DFT results

formula; symmetry; system; functional; remark; ionisation energy [eV]; measured
Ga1 In1 O3; R3c, rhombohedral; (11-20)-oriented surface, 7.9 Å film; PBEsol; -; 6.9; -
Al3PAs2; Imm2; (010) surface, 12.0 Å film; PBE; -; 5.4; -
O4 Si1 Ti1; Cmmm, orthorhombic; (100)-oriented surface, 6.2 Å film; PBEsol; -; 7.8; -
t-HfO2; -; (100)-oriented surface, 3.6 Å film; PBE; -; 6.1; -
B2 P1 Sb1; P3m1, trigonal; (11-20)-oriented surface, 6.9 Å film; r2SCAN; -; 5.0; -
Ga2 In1 P3; Imm2, orthorhombic; (010)-oriented surface, 17.7 Å film; optB88-vdW; -; 5.3; -
ordered PbSe0.5Te0.5; R-3m, rhombohedral; (11-20)-oriented surface, 4.4 Å film; PBE; -; 4.7; -
Y2ScInN4; R3m; (11-20) surface, 6.7 Å film; LDA; -; 3.6; -
Ga5As2Sb3; R3m; (11-20) surface, 6.3 Å film; PBE; -; 4.6; -
Ba2 La1 O6 Ta1; C2/m, monoclinic; (010)-oriented surface, 6.1 Å film; PBE; -; 4.5; -
Cl3 H1 Rb4; P4/mmm, tetragonal; (110)-oriented surface, 12.9 Å film; HSE06@PBE; -; 4.7; -
alpha-PbF2; Pnma, orthorhombic; (010)-oriented surface, 3.9 Å film; r2SCAN; -; 7.2; -
wurtzite ZnTe; P63mc; (11-20) surface, 8.7 Å film; rev-vdW-DF2; -; 5.5; ZnTe (phase not stated): ionisation energy = 5.76 eV (photothreshold)
ordered Zr0.5Ti0.5O2; P2_1, monoclinic; (001)-oriented surface, 10.3 Å film; HSE06; -; 5.3; -
B1 RbCl; -; (001)-oriented surface, 9.8 Å film; PBEsol; -; 6.0; -
ordered GeS0.5Se0.5; P2_1/m, monoclinic; 2D slab, 1 layer; rVV10; -; 4.9; GeS0.5Se0.5 (alloy, Pnma): ionisation energy = 5.6 eV (XPS)
Br1 Cl1 Cu1 Li1; P3m1, trigonal; (11-20)-oriented surface, 5.8 Å film; PBE; -; 5.3; -
2H-SnS2; -; 2D slab, 2 layers; LDA; -; 6.8; SnS2 (P-3m1): ionisation energy = 6.44 eV (single crystal, 300 K, slight surface contamination, possible band bending, XPS)
Ge1 Si3 Sn2; P3m1, trigonal; (11-20)-oriented surface, 6.1 Å film, hydrogen-capped; PBEsol; -; 4.8; -
Re1 S2 Ta1 Te2; Imm2, orthorhombic; (110)-oriented surface, 5.1 Å film; r2SCAN; -; 4.9; -
Bi2 Se1 Te2; -; neutral Bi_{Te} center in a sheet, under -1% of biaxial strain in its plane, 35-atom cell; HSE06; doubtful; 5.6; -
InGaSe2; P3m1; sheet, 3 layers; PBE0@PBE; doubtful; 5.8; -
Ga1 Sb1 Se2 Te1; Cm, monoclinic; 2D slab, 1 layer; PBE+D3(BJ); doubtful; 4.7; -
monoclinic Li2ZrO3; -; (010)-oriented surface, 13.6 Å film; HSE06@PBE; -; 6.6; -